Simulation summary

formula, symmetry, system, method, remark, result, experiment
Ag2GaGeTe4, I-4, "substitutional Fe on the Ga site, substituted fraction x = 1/4", DFT (PBEsol), -, electronic DOS in a window of about ±0.4 eV centered on the Fermi energy 0.296 states/eV per atom; spin polarization near the Fermi level -9.33 %; total magnetization of the cell 1.913 μB; largest atomic spin magnetic moment 2.561 μB, -
Si3C2Sn, P3m1, -, DFT (PBEsol), -, electronic DOS in a window of about ±0.4 eV centered on the Fermi energy 0.155 states/eV per atom, -
Mg3LaRh8, Cm, -, hybrid DFT (HSE06), -, electronic DOS in a window of about ±0.4 eV centered on the Fermi energy 0.566 states/eV per atom, -
spinel Mg2VO4, -, "substitutional Ga on the Mg site, substituted fraction x = 1/8", DFT (PBEsol), -, electronic DOS in a window of about ±0.4 eV centered on the Fermi energy 0.358 states/eV per atom; spin polarization near the Fermi level 99.86 %; total magnetization of the cell 5 μB; largest atomic spin magnetic moment 1.062 μB, -
Hf2Pt3Se5Te5, Cm, "Cl substituting for Se (site 1 of 5), 1 in 10", DFT (r2SCAN), -, electronic DOS in a window of about ±0.4 eV centered on the Fermi energy 0.199 states/eV per atom, -
CaAu4Ag2, I4/mmm, -, hybrid DFT (HSE06), -, electronic DOS in a window of about ±0.4 eV centered on the Fermi energy 0.279 states/eV per atom, -
Ge5Si5C2, P1, "neutral vacancy on the Ge sublattice (site 1 of 5), periodic cell with 48 atoms", HISS, -, electronic DOS in a window of about ±0.4 eV centered on the Fermi energy 0.085 states/eV per atom, -
Ag5Al6, C2/m, -, HISS+SOC, -, electronic DOS in a window of about ±0.4 eV centered on the Fermi energy 0.238 states/eV per atom, -
Sr4TaTi3O12, Im-3m, "neutral B interstitial, periodic cell with 40 atoms", HISS, -, electronic DOS in a window of about ±0.4 eV centered on the Fermi energy 0.191 states/eV per atom, -
YMnNi4, F-43m, "substitutional Ca on the Y site, substituted fraction x = 1/4", r2SCAN+rVV10, -, electronic DOS in a window of about ±0.4 eV centered on the Fermi energy 0.720 states/eV per atom; spin polarization near the Fermi level -53.67 %; total magnetization of the cell 23.39 μB; largest atomic spin magnetic moment 4.216 μB, -
La6Ge2AsTe3, P-1, "neutral La vacancy (next to 1 As, 2 Ge and 3 Te), 36-atom cell", DFT (r2SCAN), -, electronic DOS in a window of about ±0.4 eV centered on the Fermi energy 0.272 states/eV per atom, -
Co3Ga2SnGe, C2/c, -, DFT (PBEsol), doubtful: it relaxed to a cell whose proportions differ from the given one's by over 8%, electronic DOS in a window of about ±0.4 eV centered on the Fermi energy 0.602 states/eV per atom; spin polarization near the Fermi level -2.45 %; largest atomic spin magnetic moment 0.379 μB; formation energy referenced to the Immm phases of Co3Ga2Ge2 and Co3Ga2Sn2 19.46 meV atom⁻¹, -
B2 RuSi, -, "substitutional Sb on the Ru site, substituted fraction x = 1/16", SCAN, -, electronic DOS in a window of about ±0.4 eV centered on the Fermi energy 0.239 states/eV per atom, -
VPt2S6, P-3m1, "Fe substituting for V, 1 in 4", r2SCAN+rVV10, -, electronic DOS in a window of about ±0.4 eV centered on the Fermi energy 0.305 states/eV per atom; spin polarization near the Fermi level 34.31 %; total magnetization of the cell 7.144 μB; largest atomic spin magnetic moment 3.283 μB, -
HfFeCoGa, F-43m, "Zn substituting for Ga, 1 in 8", DFT (PBEsol), -, electronic DOS in a window of about ±0.4 eV centered on the Fermi energy 0.782 states/eV per atom, -
alpha-Ti3C2Si, -, "substitutional Na on the Si site, substituted fraction x = 1/8", DFT (PBEsol), -, electronic DOS in a window of about ±0.4 eV centered on the Fermi energy 0.364 states/eV per atom, -
beta-PdCu, -, "substitutional Ga on the Cu site, Ga doping level: 12.5%", DFT-LDA, -, electronic DOS in a window of about ±0.4 eV centered on the Fermi energy 0.463 states/eV per atom, -
Ba2AgO3, Immm, "substitutional Pb on the Ag site, Pb doping level: 20%", HISS, doubtful: the cell isn't fully relaxed, electronic DOS in a window of about ±0.4 eV centered on the Fermi energy 0.000 states/eV per atom, -
Au2Cu2Sn, P4/mbm, "neutral vacancy on the Cu sublattice, periodic cell with 30 atoms", HSEsol, -, electronic DOS in a window of about ±0.4 eV centered on the Fermi energy 0.233 states/eV per atom, -
PbO2, Pnma, "substitutional Al on the Pb site, substituted fraction x = 1/8", DFT (PBEsol), -, electronic DOS in a window of about ±0.4 eV centered on the Fermi energy 0.619 states/eV per atom, -
La2Rh2Pd4B, P4/mmm, "substitutional In on the Pd site (13-fold site), substituted fraction x = 1/16", DFT (PBEsol), -, electronic DOS in a window of about ±0.4 eV centered on the Fermi energy 0.122 states/eV per atom, -
MgCd3Sc6Ag2, I4mm, -, DFT (r2SCAN), -, electronic DOS in a window of about ±0.4 eV centered on the Fermi energy 0.866 states/eV per atom; Hill shear modulus 37.87 GPa; Young's modulus E in the Hill approximation 96.87 GPa; formation energy referenced to the P4/mmm phases of Mg2Sc3Ag and Cd2Sc3Ag -3.728 meV atom⁻¹; Poisson's ratio (Hill) 0.279; longitudinal sound velocity vl (polycrystalline) 4.745 km s⁻¹, -
GaBPSb, Cm, -, HISS, -, electronic DOS in a window of about ±0.4 eV centered on the Fermi energy 0.018 states/eV per atom, -
In6GaSb7, C2/m, -, hybrid DFT (HSE06), -, electronic DOS in a window of about ±0.4 eV centered on the Fermi energy 0.515 states/eV per atom, -
Ta5WCN5, Pm, "neutral vacancy on the Ta sublattice (site 5 of 5), periodic cell with 24 atoms", DFT (PBEsol), -, electronic DOS in a window of about ±0.4 eV centered on the Fermi energy 0.248 states/eV per atom, -
TaW3Se6Te2, Pmm2, -, optB88-vdW, -, electronic DOS in a window of about ±0.4 eV centered on the Fermi energy 0.265 states/eV per atom, -
Ba5Al6, P-6m2, "substitutional Rb on the Ba site (5-fold site), substituted fraction x = 1/15", DFT-LDA, -, electronic DOS in a window of about ±0.4 eV centered on the Fermi energy 0.669 states/eV per atom, -
Nb2MoRu, Fm-3m, "substitutional W on the Mo site, substituted fraction x = 1/8", hybrid DFT (HSE06), -, electronic DOS in a window of about ±0.4 eV centered on the Fermi energy 0.299 states/eV per atom, -
Ca3Pd2In3Ge, P31m, "neutral Ca interstitial, 27-atom cell", DFT-LDA, -, electronic DOS in a window of about ±0.4 eV centered on the Fermi energy 0.430 states/eV per atom, -
Y2CuZnAs2O2, P-4m2, "substitutional Al on the Zn site, substituted fraction x = 1/4", HSE12, -, electronic DOS in a window of about ±0.4 eV centered on the Fermi energy 0.128 states/eV per atom, -
Pt3B, P6322, "substitutional P on the B site, substituted fraction x = 1/6", SCAN, -, electronic DOS in a window of about ±0.4 eV centered on the Fermi energy 0.451 states/eV per atom, -
low-temperature orthorhombic La2NiO4, -, -, N12, -, electronic DOS in a window of about ±0.4 eV centered on the Fermi energy 0.253 states/eV per atom; spin polarization near the Fermi level -43.21 %; largest atomic spin magnetic moment 0.403 μB, "ordered moment = 1.7 μB (for Ni, roughly, by neutron diffraction)"